formula; symmetry; case; measured; theory; remark; result
CsPbSeF; R-3m; -; -; r2SCAN+rVV10; -; "field gradient Vzz (Se) -10.9 ×10²¹ V/m²; field gradient's asymmetry (Se) 0.00; field gradient Vzz (F) 3.04 ×10²¹ V/m²; field gradient's asymmetry (F) 0.00"
naldrettite (Pd2Sb); -; antimony-121 Mössbauer spectra; -; r2SCAN; -; mean isomer shift against InSb 1.02 mm/s
Ca3MoO6; R-3; -; -; HSE06; -; computed band gap 4.02 eV
trigonal PbNiIO6; P312, no. 149; -; -; r2SCAN shifted to the HSE06 gap; -; "computed onset above band gap 0.03 eV; onset of direct absorption at 10 per μm 1.97 eV; direct absorption at 589 nm 16 per μm; efficiency of an ideal solar cell 0.5 μm thick by direct absorption 25.5 %"
Re2SbO6; C2/c; -; -; r2SCAN; metallic, and in good metals electrons carry most of the heat; "bulk over shear modulus 1.62; longitudinal sound speed 5.73 km/s; transverse sound speed 3.33 km/s; mean sound speed 3.70 km/s; Debye temperature 480 K; minimum lattice thermal conductivity 1.3 W/(m K)"
monoclinic VPd3Pt4 intermetallic; C2/m, no. 12; -; -; r2SCAN; -; resistivity times mean free path along worst axis 15.7 ×10⁻¹⁶ Ω m²
MnAs2S4; C2/m; -; -; r2SCAN+rVV10; -; "hole mass (along b) 1.1 m_e; hole mass (along a) 2.9 m_e; hole mass (normal to the ab plane) 24 m_e"
tetragonal Ti2VPtC (titanium vanadium platinum carbide); P4/mmm, no. 123; -; -; r2SCAN; -; "reflectance (450 nm) 49 %; reflectance (550 nm) 52 %; reflectance (633 nm) 53 %; reflectance (650 nm) 53 %"
tetragonal Sc3Au2Zn intermetallic; P4/mmm, no. 123; -; -; r2SCAN; metallic, and in good metals electrons carry most of the heat; "bulk over shear modulus 2.32; longitudinal sound speed 4.32 km/s; transverse sound speed 2.26 km/s; mean sound speed 2.53 km/s; Debye temperature 282 K; minimum lattice thermal conductivity 0.69 W/(m K)"
Hf2Ni2Cu2InAl; P-4m2; -; -; r2SCAN; -; "plasma frequency 3.64 eV; rms Fermi velocity 4.40 ×10⁵ m/s; resistivity times mean free path 17.1 ×10⁻¹⁶ Ω m²; lowest plasma frequency 3.49 eV; highest plasma frequency 3.72 eV; resistivity times mean free path along best axis 16.4 ×10⁻¹⁶ Ω m²"
Ni2In-type MnNiGa; -; -; -; r2SCAN; -; formation energy -0.37 eV/atom
fluorite-type lanthanum dihydride; Fm-3m, no. 225; -; volume = 15.17 Å³/atom (diffraction); r2SCAN; -; volume 15.2 Å³/atom
orthorhombic Nb6WAl intermetallic; Amm2, no. 38; -; -; r2SCAN; -; "absorption of a small sphere in water (400 to 700 nm) 12 μm²/μm³; absorption of a small sphere in water (700 to 1350 nm) 3.0 μm²/μm³"
Na2CdTiO4; I-4; -; -; r2SCAN shifted to the HSE06 gap; -; "refractive index at 589 nm (across c) 1.80; refractive index at 589 nm (along c) 1.82"
monoclinic Cu2ZrTeS2; C2/m, no. 12; -; -; r2SCAN; -; bulk modulus 43 GPa
orthorhombic Sc6CoZn5 intermetallic; Cmmm, no. 65; -; -; r2SCAN; -; "mean Bader charge (Sc) 1.45 e; mean Bader charge (Co) -1.70 e; mean Bader charge (Zn) -1.40 e"
CaO2; C2/c; -; -; r2SCAN; -; bulk modulus 99 GPa
hexagonal Tl3OCl; P6_3/mmc, no. 194; -; -; r2SCAN+rVV10; -; "mean Bader charge (Tl) 0.65 e; mean Bader charge (O) -1.18 e; mean Bader charge (Cl) -0.76 e"
triclinic K2CrMoN4 (potassium chromium molybdenum nitride); P1, no. 1; -; -; r2SCAN; -; "electron density of states mass 1.3 m_e; effective density of conduction states at 300 K 3.7e+19 per cm³; distance to the next conduction band of its spin 0.05 eV; hole mass 1.2 m_e; hole density of states mass 2.3 m_e; effective density of valence states at 300 K 9e+19 per cm³"
SrZnSn2; P21/m; -; -; r2SCAN; -; "permittivity at 633 nm (ε1) 7.2; permittivity at 633 nm (ε2) 17"
rhombohedral CsNaAl2Cl8 (cesium sodium aluminum chloride); R-3, no. 148; -; -; r2SCAN+rVV10 shifted to the HSE06 gap; -; "refractive index at long wavelengths 1.64; electronic permittivity 2.67; refractive index at 589 nm 1.65; birefringence at long wavelengths 0.004; birefringence at 589 nm 0.005; Abbe number 53"
BaLaZrN3; P21/m; -; -; r2SCAN; -; "shear modulus 50.3 GPa; Young's modulus 130 GPa; Poisson ratio 0.30; density 6.41 g/cm³; hydrostatic bulk modulus 105 GPa; universal anisotropy index 0.93"
cubic K2MgMnF6 (potassium magnesium manganese fluoride); Fm-3m, no. 225; -; -; HSE06; -; sizes of the largest moments within atomic spheres (Mn) 4.26 μB
rhombohedral Y4Mg3In intermetallic; R-3m, no. 166; -; -; r2SCAN; -; "plasma frequency 2.79 eV; rms Fermi velocity 3.01 ×10⁵ m/s; resistivity times mean free path 20.4 ×10⁻¹⁶ Ω m²; lowest plasma frequency 2.76 eV; highest plasma frequency 2.80 eV; resistivity times mean free path along best axis 20.0 ×10⁻¹⁶ Ω m²"
triclinic Na4WO2N2; P-1, no. 2; -; -; r2SCAN; -; volume 15.0 Å³/atom
monoclinic C5H5N3O4; P2_1/c, no. 14; -; -; HSE06; -; computed band gap 3.97 eV
ScGa4; Imma; -; -; r2SCAN; -; resistivity times mean free path along worst axis 21.7 ×10⁻¹⁶ Ω m²
tetragonal CoFeCrO4 (cobalt iron chromium oxide); P4_122, no. 91; -; -; r2SCAN+U shifted to the HSE06 gap; -; "onset of direct absorption at 1 per μm 3.26 eV; computed onset above band gap 0.60 eV; onset of direct absorption at 10 per μm 3.55 eV; direct absorption at 589 nm 0.00 per μm; efficiency of an ideal solar cell 0.5 μm thick by direct absorption 2.0 %"
rhombohedral Cs2Mg3NpF12 (cesium magnesium neptunium fluoride); R-3m, no. 166; -; -; r2SCAN+U; -; volume 16.4 Å³/atom
Ca4PtZn3; Pmm2; -; -; r2SCAN; -; "reflectance (450 nm) 55 %; reflectance (550 nm) 60 %; reflectance (633 nm) 66 %; reflectance (650 nm) 68 %"
rhombohedral HfCu2Au2 intermetallic; R-3m, no. 166; -; -; r2SCAN; -; "interband ε2 (0.5 eV) 27; interband ε2 (0.75 eV) 26; interband ε2 (1 eV) 22; interband ε2 (1.25 eV) 18; interband ε2 (1.5 eV) 13; interband ε2 (2 eV) 15"
Ca3Zn2Sn; Cmmm; -; -; r2SCAN; -; "shear modulus 19.2 GPa; Young's modulus 49.3 GPa; Poisson ratio 0.28; density 3.97 g/cm³; hydrostatic bulk modulus 38.0 GPa; universal anisotropy index 4.2"